{"compound": "HfGa3", "space_group": "Fmmm", "experiment": "HfGa3 (I4/mmm): volume = 17.01 Å³/atom (diffraction)", "method": "PET-OMAD-S (machine-learned potential)", "volume per atom [Å³ per atom]": 16.6}
{"compound": "InGaAlAs3", "space_group": "C2221", "method": "GGA-PBEsol", "volume per atom [Å³ per atom]": 24.4}
{"compound": "ScPt2Ag", "space_group": "P4/mmm", "method": "HSE", "volume per atom [Å³ per atom]": 16.8}
{"compound": "cadmium diphosphide", "space_group": "Pna21", "system": "-2.4% biaxial strain parallel to (001)", "experiment": "unstrained CdP2 (Pna21): volume = 23.07 Å³/atom (diffraction)", "method": "GGA-PBEsol", "volume per atom [Å³ per atom]": 22.3}
{"compound": "K2NiF4-type dibarium stannate", "system": "+0.5% [001] uniaxial strain", "experiment": "unstrained Ba2SnO4 (I4/mmm): volume = 16.17 Å³/atom (diffraction)", "method": "r²SCAN", "volume per atom [Å³ per atom]": 16.5}
{"compound": "hexagonal diamond elemental silicon", "space_group": "P63/mmc", "system": "+1.5% biaxial strain parallel to (10-10)", "experiment": "unstrained Si (Fd-3m): volume = 20.02 Å³/atom (diffraction)", "method": "GFN1-xTB (tight binding)", "volume per atom [Å³ per atom]": 22.5}
{"compound": "Cs2ZrBr5I", "space_group": "I4mm", "system": "-1.6% biaxial strain parallel to (100)", "method": "r²SCAN", "volume per atom [Å³ per atom]": 37.9}
{"compound": "RbNiSe2", "space_group": "I-4m2", "method": "PET-OMat-S (machine-learned potential)", "volume per atom [Å³ per atom]": 25.8}